Calculated properties

rock-salt GeSe (Fm-3m) / DFT-PBEsol / mean atomic volume: 21.5 A^3/atom [experiment: GeSe (Pnma): volume 22.57 Å³/atom (diffraction)]